Simulation summary

PBEsol predicts that cubic lead magnesium iron hydride PbMgFeH₆ (F4̄3m, #216) (remark: without LO-TO splitting) has a highest phonon wavenumber at q = 0 (without LO–TO splitting) of 1698 cm⁻¹. PBE predicts that orthorhombic NbPF (Cmmm, #65) (remark: doubtful: it includes the strain energy of another functional's geometry) has a formation energy per atom of -1.14 eV per atom. r2SCAN predicts that delta3-MoN (+1% biaxial strain parallel to (0001)) has a density of states within about 0.4 eV of the Fermi energy of 0.378 states/eV per atom. r2SCAN gives tetragonal strontium zinc germanide SrZn₂Ge₂ (I4/mmm, #139) (under uniaxial strain of +1% in the [100] direction) a c of 10.50 angstrom, a volumetric mass density of 5.931 g/cc, an average nearest-neighbor distance of 2.717 angstrom, a smallest first-neighbour distance of zinc of 2.577 angstrom, a first-shell Zn bond distance (max.) of 2.596 angstrom and a mean ε_trans of -0.259 %. In experiments on unstrained SrZn2Ge2 (I4/mmm), a = 4.37, c = 10.61 Å.